DFT results

formula  space group  system  functional  remark  result  lab value
LiSc2Ti2N5  P41  -  HSE  -  net magnetic moment 0.0 μB/atom  -
rhombohedral Hf4ZnTl2C2  R3m, No. 160  -  r²SCAN  -  volume 18 Å³/atom  -
chalcopyrite ZnGeAs2  I-42d  -  r²SCAN  -  calculated band gap 0.6 eV  band gap 1.15 eV
Ca4ScSn3  I4/mcm  -  a learned potential, on a structure that the potential relaxed and DFT didn't  -  volume by a learned potential, on a structure that it relaxed and DFT didn't 28.51 Å³ per atom; formation energy by a learned potential, on a structure that it relaxed and DFT didn't -0.736 eV per atom; energy above rivals by a learned potential, on a structure that it relaxed and DFT didn't -7 meV per atom  -
monoclinic Be2BPN4  Pc, No. 7  -  r²SCAN  -  bulk modulus 270 GPa  -
rhombohedral GaHfSe3  R-3, No. 148  element: Se  r2SCAN+rVV10  -  energy of a vacancy of Se in a face 2.65 eV  -
triclinic Li4Hf2O5  P1, No. 1  -  r²SCAN  -  calculated least direct gap 1.34 eV  -
triclinic Bi4Nb10TcTeO36  P1, No. 1  -  r²SCAN  -  largest atomic moment 1.51 μB; magnetisation 0.00 T; lead of parallel spins over the best other order -1 meV per magnetic atom  -
trigonal Zr3Tl2C2  P-3m1, No. 164  -  r²SCAN  -  net magnetic moment 0.0 μB/atom  -
tetragonal KNaCa2Re2O10  P4/nmm, No. 129  -  r²SCAN  -  formation energy -2.3 eV/atom  -
Lu2Hf2O7  Cm  (201) surface  r²SCAN  -  surface energy 1.1 J/m2  -
trigonal RbTl3V2O7  P-3m1, No. 164  -  r²SCAN  -  calculated band gap 2.7 eV  -
tetragonal Ru2SnP2  I4/mmm, No. 139  -  r2SCAN+rVV10  -  density 8.18 g/cm³; energy above competing phases 174 meV/atom; cohesive energy 5.15 eV/atom; states at Fermi level 0.37 per eV per atom  -
tetragonal Sr2Gd5As3Te4  I4/mmm, No. 139  (001) surface plane  r²SCAN  -  surface energy 0.3 J/m2  -
tetragonal Ta24InSe7  P4mm, No. 99  (001) surface plane, slab: large  RPBE  relaxed again to a c axis 21% longer than its try's  adsorption energy of H by RPBE 0.11 eV; adsorption energy of N by RPBE -1.42 eV; adsorption energy of H less that of N by RPBE 1.53 eV  -
orthorhombic TaWSi3P  Amm2, No. 38  (111) surface plane  r²SCAN  -  surface energy 1.6 J/m2  -
orthorhombic Zr4BN  Cmmm, No. 65  -  r²SCAN  -  bulk modulus 153 GPa  -
monoclinic RaB2O4  C2/m, No. 12  (10-1) surface plane  r2SCAN+rVV10  -  surface energy 0.7 J/m2  -
hexagonal Zr6SiSb2  P-62m, No. 189  temperature: 1800  PET-MAD, by classical dynamics at 300 K  -  linear thermal expansion at 300 K in dynamics under a universal potential 6.0 10⁻⁶/K  -
tetragonal Zn3Si2P2Se4  I-42d, No. 122  (110) surface plane  r²SCAN  -  surface energy 0.7 J/m2  -
KTaMoO6  Cc  gap: HSE06, wavelength: 589, thickness: 500  an independent-particle absorption spectrum (r2SCAN, shifted to HSE06's gap)  -  calculated height of the onset of absorption above the band gap 0.23 eV; refractive index at 589 nm 2.05; birefringence at 589 nm 0.048  -
monoclinic CaAg2MgF6  P21/c, No. 14  -  HSE  -  calculated least direct gap 4.41 eV  -
TiW2N3  P-62c  -  r²SCAN  -  density 12.80 g/cm³; energy above competing phases 59 meV/atom; cohesive energy 6.74 eV/atom; states at Fermi level 0.39 per eV per atom  -
orthorhombic CsSrRu3IrAs4  Pmm2, No. 25  -  r²SCAN  -  net magnetic moment 0.0 μB/atom  -
orthorhombic KBa3SiS3  Pban, No. 50  -  r²SCAN  -  volume 33 Å³/atom  -
Co2Si-type distrontium germanide  -  -  r²SCAN  -  formation energy -0.7 eV/atom  -
cubic tricopper phosphide (Cu3P)  Pm-3m, No. 221  -  HSE  -  calculated band gap 1.4 eV  -
rock-salt titanium(III) nitride  -  -  r2SCAN+rVV10  -  volume 9 Å³/atom  volume 9.51 Å³/atom (diffraction)
orthorhombic ZnCr2O5  Cmcm, No. 63  -  HSE  -  calculated least direct gap 2.69 eV; density 4.83 g/cm³; energy above competing phases 171 meV/atom  -
cubic Ca3HgTe3Se  Pm-3m, No. 221  -  r2SCAN+rVV10  -  bulk modulus 47 GPa  -
Ta5C3N3  P-31m  rich: C  r²SCAN  -  surface energy of the lowest termination of the easiest face at the C-rich limit 1.46 J/m²; work function of the lowest termination of the easiest face where C is richest 3.46 eV  -
tetragonal CsPr3Ru6Ir2Si6Sb2  P-4m2, No. 115  -  r²SCAN  -  formation energy -0.8 eV/atom  -